Simulation summary

| formula | symmetry | case | method | remark | result | measured |
|---|---|---|---|---|---|---|
| Ca2CuO3 | Immm | - | AM05 | - | mean density of states in a window of roughly ±0.4 eV centred on EF 0.126 states/eV per atom | - |
| PtNiZn3 | C2/c | - | r²SCAN+rVV10 | - | computed band gap 0.00 eV | - |
| chernovite (YAsO4) | - | - | PET-OMAD-S (machine-learned potential) | - | cell volume per atom 13.2 A^3/atom | volume 12.40 Å³/atom (diffraction) |
| Hf4SnS7Se3 | P3m1 | - | r²SCAN+D3(BJ) | - | a 3.675 angstrom; lattice parameter c 29.99 angstrom | - |
| InSb5Se4Te5 | Cm | ultrathin sheet, 1 layer thick | rVV10 | - | computed band gap 0.56 eV | - |
| Mg3Pd12Ga | P4/mmm | cadmium replacing palladium (Cd_Pd) (site 4 of 5), 1 out of 24 | HISS | - | mean density of states in a window of roughly ±0.4 eV centred on EF 0.351 states/eV per atom | - |
| Nb6O | C2/m | neutral vacant oxygen site (Vac_O), simulation box of 28 atoms | GGA-PBEsol | - | mean density of states in a window of roughly ±0.4 eV centred on EF 0.878 states/eV per atom | - |
| BaCuSi | P-6m2 | - | GGA-PBEsol | - | mean density of states in a window of roughly ±0.2 eV centred on EF 0.756 states/eV per atom; mean carrier speed at the Fermi energy 3.812 10⁵ m/s | - |
| RbLiTeCl6 | P312 | neutral Cl interstitial, 27-atom cell | r²SCAN | - | computed widest DOS gap near the Fermi level EF 1.841 eV; computed gap between the highest occupied and lowest unoccupied levels 1.321 eV | - |
| LaRhSn(10-10) surface | P-62m | film 12.8 angstroms in thickness | r²SCAN | - | average nearest-neighbour interatomic distance 2.842 angstrom; distance between the top and bottom atomic planes of the slab 11.53 angstrom; separation of the closest pair of atoms 2.679 angstrom | - |
| MgBeSi2AsP3 | P1 | - | optB86b-vdW | - | hole eff. mass (directional harmonic avg.) 0.351 m_e | - |
| Hg3SeTe2(100) surface | I-4m2 | film 9.1 angstroms in thickness | HSE03 | - | computed Eg^dir 0.981 eV | - |
| Hf2TiTe6 | P-3m1 | neutral vacant titanium site (Vac_Ti), simulation box of 36 atoms | rVV10 | doubtful: the average over energy may be far from the value at the Fermi level itself, and can even change the other way | mean density of states in a window of roughly ±0.4 eV centred on EF 0.376 states/eV per atom | - |
| ordered Sr0.2Ca0.8O(010) surface | C2/m | film 3.4 angstroms in thickness | SevenNet-0 (machine-learned potential) | - | surface energy 1.00 J m⁻² | - |
| Cm3CdO4 | Pm-3m | - | WC | not the ground state | net magnetization 2.51 μB/atom | - |
| PtPd3 | P-6m2 | copper replacing platinum (Cu_Pt), 1 out of 9 | HSE | doubtful: it includes the strain energy of another functional's geometry | substitution energy E_sub -0.36 eV | - |
| Ga4Al2N3P3 | P2 | neutral vacant phosphorus site (Vac_P) (next to 2 Al and 2 Ga), simulation box of 24 atoms | r²SCAN | - | mean outward relaxation of the nearest neighbours around the defect -0.198 angstrom; largest displacement of a host atom 0.433 angstrom | - |
| 1T-SiTe2 | P-3m1 | palladium replacing silicon (Pd_Si), 1 out of 9 | OFR2 | - | mean density of states in a window of roughly ±0.4 eV centred on EF 0.368 states/eV per atom | - |
| La3NTeSe(010) surface | P21/m | film 8.4 angstroms in thickness | r²SCAN+SOC | - | work function Φ 2.81 eV | - |
| ordered RhPSe0.5S0.5 | P21 | - | PET-OMAD-S+D3(BJ) (machine-learned potential) | - | cell volume per atom 15.0 A^3/atom | - |
| Nb2Ti3C5(100) surface | C2/m | film 17.8 angstroms in thickness | HSE | doubtful: it includes the strain energy of another functional's geometry | surface energy 3.97 J m⁻² | - |
| Sc6Al2CO | Fm-3m | neutral Sc vacancy, 30-atom cell, from the pure elements | vdW-DF3-opt1 | doubtful: it includes the strain energy of another functional's geometry | E_f 2.95 eV | - |
| Se2PtS6 | C2/m | - | r²SCAN+D3(BJ) | - | E_f 0.00 eV per atom | - |
| BeZn2Se2Te | P3m1 | (11-20) surface, 8.0 Å film | r²SCAN | - | electron affinity 3.29 eV | - |